We ran DFT-PBEsol on SnGeS2Se2 (space group C2, no. 5) and found that its atomic volume is 24.5 A^3/atom. We ran DFT-PBEsol on HfAgInSn (space group Pmmm, no. 47) and found that its atomic volume is 20.2 A^3/atom. We ran PET-OMat-S (machine-learned potential) on InGa4AlNAs5 (space group Cm, no. 8) and found that its atomic volume is 22.2 A^3/atom. When AlB3As4 (space group R3m, no. 160) (pressurized to 10 GPa) is calculated with GFN1-xTB (tight binding), the atomic volume is 14.0 A^3/atom. We ran PET-OMAD-S (machine-learned potential) on Mo3WO12 (space group P1, no. 1) (+1.5% isotropic strain within the (001) plane) and found that its atomic volume is 13.7 A^3/atom. We ran MS2 on rock salt ScSe (+0.75% isotropic strain within the (110) plane) and found that its atomic volume is 20.4 A^3/atom. As measured, unstrained ScSe (Fm-3m) has a volume of 20.09 Å³/atom (diffraction). When Sc2O (space group Fddd) is calculated with DFT-r2SCAN, the atomic volume is 15.5 A^3/atom. When W5Ti3 (space group P-4m2, no. 115) is calculated with DFT-HSE06, the atomic volume is 16.1 A^3/atom. When CdTa2O6 (space group Imm2, no. 44) is calculated with GAM, the atomic volume is 13.3 A^3/atom. When Pt5Au (space group P4/mmm, no. 123) (-2.4% isotropic strain within the (001) plane) is calculated with SevenNet-0 (machine-learned potential), the atomic volume is 15.9 A^3/atom. We ran PET-OMat-S (machine-learned potential) on CaRhAl4Si2 (space group P4/mmm, no. 123) and found that its atomic volume is 18.2 A^3/atom. When BaPtSb2 (space group P2/m, no. 10) is calculated with HISS+SOC, the atomic volume is 29.5 A^3/atom.